Measurements on HoB2 (P6/mmm) find a volume of 11.85 Å³/atom (diffraction). According to BLYP, HoB2 in P6/mmm has a volume of 12 Å³ per atom.
According to r2SCAN+rVV10, Y-124 in Cmmm has a cohesive energy of 5.16 eV per atom.
In the lab, ZnSb (Pbca) shows a volume of 24.41 Å³/atom (diffraction). At the r2SCAN level, CdSb-type zinc monoantimonide shows a volume of 24 Å³ per atom.
When CsAuBr3 (I4/mmm) is measured, the band gap is 1.6 eV (optical measurement). According to vdW-DF2, tetragonal CsAuBr₃ perovskite in I4/mmm has a computed band gap of 0.4 eV.
At the r2SCAN+D3 level, La₃Si₂ in P4/mbm shows a formation energy of -0.7 eV per atom.
At the PBE level, LiGdF4 in I41/a shows a computed band gap of 4.7 eV.
Measurements on YbTe (Fm-3m) find a zone-centre TO phonon of 98 cm⁻¹ (IR). According to optB86b-vdW, rock-salt ytterbium telluride has a TO phonon at Γ of 121 cm⁻¹.
According to B3LYP, NaLiHSiB₃O₈ in P2₁/c has a bulk modulus of 55 GPa.
Experiment gives Y2Mo4O15 (P21/c) a band gap of 3.5 eV (monoclinic, powder, UV-vis diffuse reflectance). At the G₀W₀@PBE level, Y₂Mo₄O₁₅ in P2₁/c (r²SCAN-relaxed geometry) shows a computed band gap of 5.6 eV.
When BiSeI (Pnma) is measured, the formation enthalpy is -102.4 kJ/mol (powder, 298 K, EMF with an ionic-liquid electrolyte). According to BEEF-vdW, BiSeI in Pnma has a formation energy of -0.4 eV per atom.
In experiments on MnSiO3 (rhodonite, P-1), the formation enthalpy is -1319 kJ/mol (298.15 K). At the revPBE level, manganese metasilicate in P2₁/c shows a formation energy of -2.1 eV per atom.
Measurements on HfRu (Pm-3m) find a formation enthalpy of -183.6 kJ/mol (calorimetry). According to RPA, CsCl-type HfRu (r²SCAN-relaxed geometry) has a formation energy of -0.8 eV per atom.